Computed values

## Ca₆ZrO₈ (Fm-3m)
Boltzmann equation in the hybrid HSE06 results
share of the lattice thermal conductivity that is tunnelling between modes at 300 K by the Boltzmann equation in HSE06: 6.53 %
ratio of the best direction's lattice thermal conductivity to the worst's at 300 K by the Boltzmann equation in HSE06: 1.00
lattice thermal conductivity in its worst direction at 300 K by the Boltzmann equation in HSE06: 6.89 W/(m K)
mean width of the phonons, as a share of their frequency, in HSE06 at 300 K: 2.0 %
mean lattice thermal conductivity in HSE06 at 300 K: 6.89 W/(m K)

## MgNi₂F₆ (P-31m)
Boltzmann equation in the hybrid HSE06 results
share of the lattice thermal conductivity that is tunnelling between modes at 300 K by the Boltzmann equation in HSE06: 4.25 %
mean width of the phonons, as a share of their frequency, at 300 K by the Boltzmann equation in HSE06: 1.37 %

## Y₂Te₃ (Fddd)
Boltzmann equation in the hybrid HSE06 results
share of the lattice thermal conductivity that is tunnelling between modes at 300 K by the Boltzmann equation in HSE06: 6.83 %
ratio of the lattice thermal conductivity in HSE06 at 300 K in the best direction to that in the worst: 1.09
lattice thermal conductivity in HSE06 at 300 K in the worst direction: 2.42 W/(m K)
mean width of the phonons, as a share of their frequency, in HSE06 at 300 K: 1.2 %
mean lattice thermal conductivity at 300 K by the Boltzmann equation in HSE06: 2.49 W/(m K)

## Cu₃ZnV₄O₁₄ (P1)
Boltzmann equation in the hybrid HSE06 results
share of the lattice thermal conductivity that is tunnelling between modes at 300 K by the Boltzmann equation in HSE06: 33.29 %
mean width of the phonons, as a share of their frequency, at 300 K by the Boltzmann equation in HSE06: 3.97 %

## ferrotapiolite (FeTa₂O₆)
Boltzmann equation in the hybrid HSE06 results
share of the lattice thermal conductivity that is tunnelling between modes at 300 K by the Boltzmann equation in HSE06: 10.66 %
mean width of the phonons, as a share of their frequency, at 300 K by the Boltzmann equation in HSE06: 3.10 %

## Zn2Sn2AsP3 (C2)
Boltzmann equation in the hybrid HSE06 results
share of the lattice thermal conductivity that is tunnelling between modes at 300 K by the Boltzmann equation in HSE06: 0.26 %
ratio of the best direction's lattice thermal conductivity to the worst's at 300 K by the Boltzmann equation in HSE06: 1.19
lattice thermal conductivity in its worst direction at 300 K by the Boltzmann equation in HSE06: 23.41 W/(m K)
mean width of the phonons, as a share of their frequency, at 300 K by the Boltzmann equation in HSE06: 0.61 %
mean lattice thermal conductivity in HSE06 at 300 K: 25.73 W/(m K)
experiment: ZnSnP1.5As0.5 (alloy, I-42d): thermal conductivity 2.2 W/(m K) (300 K, flash thermal diffusivity)

## AgHg₂InSe₄ (Cm)
Boltzmann equation in the hybrid HSE06 results
share of the lattice thermal conductivity that is tunnelling between modes at 300 K by the Boltzmann equation in HSE06: 20.01 %
mean width of the phonons, as a share of their frequency, in HSE06 at 300 K: 8.0 %

## AlSiP (R3m)
Boltzmann equation in the hybrid HSE06 results
share of the lattice thermal conductivity that is tunnelling between modes at 300 K by the Boltzmann equation in HSE06: 0.12 %
ratio of the best direction's lattice thermal conductivity to the worst's at 300 K by the Boltzmann equation in HSE06: 1.30
lattice thermal conductivity in its worst direction at 300 K by the Boltzmann equation in HSE06: 68.71 W/(m K)
mean width of the phonons, as a share of their frequency, at 300 K by the Boltzmann equation in HSE06: 0.32 %
mean lattice thermal conductivity at 300 K by the Boltzmann equation in HSE06: 82.36 W/(m K)
mean lattice thermal conductivity in HSE06 at 300 K in grains of 20 nm: 11.84 W/(m K)